compound, space group, lab value, method, Debye temperature [K]
rock-salt RbI, No. 225, Debye temperature 102 K (from elastic constants), r²SCANh, 113
antifluorite Mg2Si, -, "Debye temperature 578 K (from elastic constants, from measured elastic constants)", HSE06+D3, 615
LuNi2B2C, No. 139, "Debye temperature 409 K (single crystal, 77 K, from elastic constants, from ultrasonic single-crystal elastic constants)", r²SCANh, 467
chalcopyrite CuGaSe2, -, Debye temperature 275 K (chalcopyrite), HSE06, 283
Mn5Si3-type Zr5Si3, No. 193, "Debye temperature 434 K (calorimetric, low-temperature specific heat)", r²SCANh, 489
cubic SrF2, -, Debye temperature 380 K, r²SCAN0, 387
bcc V, -, Debye temperature 383 K (A2), HSE06+D3, 296
spinel CuRh2S4, No. 227, -, r²SCANh, 309
AlB2-type CrB2, -, Debye temperature 726 K, HSEsol, 1075
A15 V3Ir, -, Debye temperature 460 K (A15), HSE06+D3, 551
rock-salt KBr, No. 225, "Debye temperature 174 K (calorimetric, limit T to 0 K)", r²SCANh, 179
matlockite-type BaClF, P4/nmm, -, r²SCAN0, 253
C15 ZrZn2, Fd-3m, "Debye temperature 327 K (cubic Laves phase, MgCu2 type, polycrystal, calorimetric, at 0 K, zero field)", r²SCANh, 414
zinc-blende ZnTe, -, "Debye temperature 225 K (cubic, single crystal)", HSE06+D3, 228
alpha-NbO2, No. 88, "Debye temperature 596 K (low-temperature phase (distorted rutile), from elastic constants)", r2SCAN, 576
chalcopyrite CdGeAs2, No. 122, "Debye temperature 241 K (calorimetric, specific heat)", PBE0, 277